Computed values

Q: What does r2SCAN+rVV10 give for rhenium(VI) chloride [#148] (uniaxial strain ∥ [0001]: -1%)?
A: The mean transverse strain is 0.187 %.

Task: estimate the PBE+D3(BJ) result for CdHg2Te3 [#5] (uniaxial strain ∥ [100]: +1.5%).
Answer: computed band gap 0.46 eV

Q: What does LAK give for divanadium hydride [#141] (-3% biaxial (001) strain at constant perpendicular cell length)?
A: The density of states within about 0.4 eV of the Fermi level is 0.612 states/eV per atom.

Q: What does PBEsol give for orthorhombic iron diselenide?
A: The elastic Debye temperature is 486.2 K.
Experiment gives it a Debye temperature of 366 K (calorimetric, low-temperature limit).

Task: estimate the PBEsol result for Li4SrSe2I2 [#123] ([001], [100] shear strain component = +3%).
Answer: mean distance to the nearest neighbour 2.676 Å, shortest distance from Se to its first shell of neighbours 2.472 Å and longest distance from Se to its first shell of neighbours 2.475 Å

Q: What does GFN1-xTB (tight binding) give for Ag3Cl2Br [I4/mmm] (remark: without LO-TO splitting)?
A: The top optical phonon is 191 cm-1.

Task: estimate the r2SCAN+rVV10 result for Sn2BiTaO6 [Pmm2].
Answer: lattice constant a 3.854 Å, lattice constant b 7.940 Å, lattice constant c 5.255 Å, density 7.469 g/cm³ and mean distance to the nearest neighbour 2.057 Å

Q: What does PBEsol give for Ga2AlAs3 [#44]?
A: The volume is 22.8 Å³/atom.

Task: estimate the PBEsol result for PbSi5 [#156].
Answer: lowest optical phonon at the zone centre (negative if imaginary) 49.53 cm⁻¹

Task: estimate the PBEsol result for Al4NSb3 [P-4m2].
Answer: density 4.451 g/cm³, mean distance to the nearest neighbour 2.417 Å, lattice constant a 4.057 Å, lattice constant c 11.04 Å and mean distance from the Al site to its first shell of neighbours 2.440 Å

Task: estimate the r2SCAN result for an isolated sheet of arsenic(III) selenide (in-plane uniaxial ε = -1.2%, ⊥ shortest lattice translation).
Answer: computed smallest direct gap 1.044 eV

Task: estimate the PET-MAD-S 1.6 (machine-learned potential) result for Ag2Se [P212121] (-1.5% biaxial strain in the (001) plane).
Answer: energy relative to the unstrained cell 1.402 meV/atom and mean in-plane stress, positive in tension -0.677 GPa

Q: What does PET-OMat-S (machine-learned potential) give for tetragonal dimanganese antimonide (uniaxial strain ∥ [001]: +1.5%)?
A: The volume is 17.0 Å³/atom.
In the lab, unstrained Mn2Sb (P4/nmm) shows a volume of 18.17 Å³/atom (diffraction).

Task: estimate the vdW-DF result for Mg2AsBr [#160].
Answer: shear modulus (Hill average) 10.52 GPa, Young's modulus (Hill average) 27.97 GPa, elastic constant C11 57.95 GPa, elastic constant C12 30.67 GPa and elastic constant C13 13.66 GPa

Task: estimate the PBE+D3(BJ) result for Si3Ge3N8 [#146] (uniaxial strain ∥ [0001]: +4.5%).
Answer: volume 10.9 Å³/atom

Task: estimate the PBE result for Li2TaNbO6 [R3] (+1.5% biaxial strain in the (0001) plane) (remark: doubtful).
Answer: mean electron mass 2.95 m_e

Task: estimate the RPBE+U result for SrCu2B2O6 [#140] (remark: not the ground state; doubtful).
Answer: net moment 0.18 μB/atom

Task: estimate the rSCAN result for YScB2N4 [Cm] (remark: doubtful).
Answer: mean electron mass 0.93 m_e

Q: What does r2SCAN give for cesium scandium double molybdate [#164] (uniaxial strain ∥ [1-100]: +1%)?
A: The mean electron mass is 1.16 m_e.

Q: What does PBE give for KTlI2 [#164]?
A: The mean electron mass is 0.38 m_e.

Task: estimate the MACE-MPA-0 (machine-learned potential) result for Ta3Nb2C5 [#8] (remark: without LO-TO splitting).
Answer: top optical phonon 569 cm-1

Q: What does PBEsol give for Y2PCl3 [#123] ((100)-plane biaxial strain: -1.5%)?
A: The density of states within about 0.2 eV of the Fermi level is 0.234 states/eV per atom, the energy relative to the unstrained cell is 7.550 meV/atom and the mean in-plane stress, positive in tension is -2.825 GPa.

Q: What does PBEsol give for ZrMoN2 [#164]?
A: The energy of formation is -1.01 eV/atom.

Task: estimate the PBEsol result for FeCoGa2 [P21].
Answer: volume 12.3 Å³/atom

Q: What does PBE give for InGaAsSb [#160] (remark: doubtful)?
A: The shear modulus (Hill average) is 26.06 GPa, the Young's modulus (Hill average) is 65.87 GPa, the elastic constant C11 is 85.50 GPa, the elastic constant C12 is 30.51 GPa, the elastic constant C13 is 22.93 GPa and the elastic constant C33 is 94.25 GPa.

Task: estimate the LDA result for an isolated sheet of stannous oxide.
Answer: energy of formation -1.38 eV/atom

Q: What does PBEsol give for K2H2OS [#6]?
A: The mean electron mass is 0.45 m_e.

Task: estimate the PBE result for zinc-blende SiGe [F-43m] (+0.8% biaxial strain in the (110) plane) (remark: without LO-TO splitting).
Answer: top optical phonon 395 cm-1
In experiments on Si0.5Ge0.5 (diamond-type random alloy, Fd-3m), the highest zone-centre phonon is 490 cm⁻¹ (film, 300 K, Raman scattering).

Task: estimate the rigid-ion Morse (force field) result for Ba2ZrTiO6 [#99] (remark: doubtful).
Answer: volume 13.9 Å³/atom

Q: What does SevenNet-0 (machine-learned potential) give for Ta5ZrC3Si3 [#8] (remark: without LO-TO splitting)?
A: The top optical phonon is 630 cm-1.

Q: What does PBE give for MgCdTe2 [#115]?
A: The volume is 35.1 Å³/atom.

Q: What does MACE-MPA-0 (machine-learned potential) give for KLaZr2O6 [#121] (pressurized to 4.5 GPa)?
A: The volume is 13.9 Å³/atom.